TaScO4 (Cmc21) by PBE -> calculated band gap 3.51 eV
beta-SnSe, -0.75% (010) biaxial strain by LAK -> calculated band gap 0.41 eV [lab value: SnSe (Pnma): band gap = 0.92 eV (single crystal, grown by chemical vapour transport)]
AsTaO4 (Pmn21), constrained to the SbTaO4 lattice by PBE0@PBE -> calculated band gap 4.23 eV
NiCoAs2 (P-3m1), under uniaxial strain of -2.4% in the [11-20] direction, other dimensions fixed by r2SCAN -> calculated band gap 0.00 eV
Bi2Pt (P31m), +2.4% (0001) biaxial strain by PBE -> calculated band gap 0.00 eV [lab value: unstrained Bi2Pt (trigonal layered, P31m): band gap = 0 eV (metallic, no gap)]
2H-SnS2 by GW (G0W0 from PBE) -> calculated band gap 2.07 eV [lab value: band gap = 2.28 eV (single crystal, XPS and inverse photoemission)]
CdPbSSe (P3m1) by HSE06@PBE -> calculated band gap 1.03 eV
Ga4AsP3 (P-43m), +2.4% uniaxial strain along [110], other dimensions held by GLLB-SC -> calculated band gap 1.73 eV [lab value: GaP0.75As0.25 (alloy, F-43m): band gap = 2.12 eV (300 K, indirect, single-crystal epitaxial film, optical measurement)]
gamma-AlLiO2 by HSE06@PBE -> calculated band gap 6.44 eV
rock-salt YbSe (Fm-3m), +3% (001) biaxial strain, out-of-plane dimension fixed by TPSS (remark: 4f levels left out) -> calculated band gap 2.10 eV [lab value: unstrained YbSe (Fm-3m): band gap = 1.45 eV (upper end of a quoted experimental range)]
cubic PbCsBr3 (Pm-3m), under 3 GPa by PBE -> calculated band gap 1.00 eV
CsBSe3 (P21/c), uniaxially strained by -3% along [010] by HSE06@PBE -> calculated band gap 2.58 eV